Simulation summary

1. PtBaSb in P-6m2: MACE-MPA-0 (machine-learned potential) average volume per atom 30.6 A^3/atom
2. TiSiC2 in P63mc, +3% biaxial strain in the (0001) plane: DFT (PBEsol) average volume per atom 11.9 A^3/atom
3. LiPS3 in C2/m: DFT (PBE) average volume per atom 22.1 A^3/atom [lab value: volume = 20.67 Å³/atom (diffraction)]
4. Li2Si2O5 in I41/a: MACE-MPA-0 (machine-learned potential) average volume per atom 15.4 A^3/atom [lab value: Li2Si2O5 (Ccc2): volume = 11.23 Å³/atom (293 K, diffraction)]
5. C49-TiSi2, -1% uniaxial strain along [010]: DFT (PBE) average volume per atom 14.2 A^3/atom [lab value: unstrained TiSi2 (Fddd): volume = 14.14 Å³/atom (diffraction)]
6. Pt2In3 in P-3m1: PET-OMat-S (machine-learned potential) average volume per atom 20.8 A^3/atom
7. ZnMgNBr in R3m: PET-OMat-S+D3(BJ) (machine-learned potential) average volume per atom 14.8 A^3/atom
8. rock-salt BN: WC average volume per atom 5.4 A^3/atom [lab value: BN (F-43m): volume = 5.91 Å³/atom (diffraction)]
9. SnO2 in P42/nmc: WC average volume per atom 11.6 A^3/atom [lab value: SnO2 (P42/mnm): volume = 11.92 Å³/atom (diffraction)]
10. In3Y in Pm-3m, at 10 GPa: DFT (PBE) average volume per atom 22.0 A^3/atom [lab value: In3Y (Pm-3m) at ambient pressure: volume = 24.33 Å³/atom (diffraction)]
11. Cd2CaAs2 in P-3m1: MS2 average volume per atom 23.8 A^3/atom [lab value: volume = 23.99 Å³/atom (diffraction)]
12. BaMn2SbBi in P3m1: MACE-MPA-0 (machine-learned potential) average volume per atom 30.9 A^3/atom
13. CoIr2Si6 in P-3m1: MACE-MPA-0 (machine-learned potential) average volume per atom 14.8 A^3/atom
14. Tl4Ag in Im-3m, at 2 GPa: DFT (PBEsol) average volume per atom 28.2 A^3/atom
15. PdIrGeSi in Pm: PET-OMat-S (machine-learned potential) average volume per atom 15.5 A^3/atom
16. SnPt2Si in Pmn21: PET-MAD-S 1.6 (machine-learned potential) average volume per atom 17.3 A^3/atom
17. hexagonal diamond Si in P63/mmc, +1.5% biaxial strain in the (0001) plane: EDIP (force field) average volume per atom 20.5 A^3/atom [lab value: unstrained Si (Fd-3m): volume = 20.02 Å³/atom (diffraction)]
18. TaBiSn2O6 in R-3: r2SCAN meta-GGA average volume per atom 14.7 A^3/atom
19. 6H-SiC in P63mc: PET-OMAD-S (machine-learned potential) average volume per atom 10.3 A^3/atom [lab value: volume = 10.36 Å³/atom (6-layer polytype, diffraction)]
20. CoRuSi4 in P4/mmm: SevenNet-l3i5 (machine-learned potential) (remark: doubtful: it relaxed to a cell whose proportions differ from the given one's by over 8%) average volume per atom 13.9 A^3/atom
21. SbFeO2F2 in C2/c, at 8 GPa: PET-OMat-S (machine-learned potential) average volume per atom 12.4 A^3/atom [lab value: SbFeO2F2 (C2/c) at ambient pressure: volume = 13.15 Å³/atom (293 K, diffraction)]
22. NbHf2O6 in P-3m1, -1.5% biaxial strain in the (0001) plane: MACE-MPA-0 (machine-learned potential) average volume per atom 10.7 A^3/atom
23. SiGe in P3m1: GFN1-xTB (tight binding) average volume per atom 23.0 A^3/atom
24. Ge2Si4C in Cm, -2% biaxial strain in the (010) plane: DFT-LDA average volume per atom 16.6 A^3/atom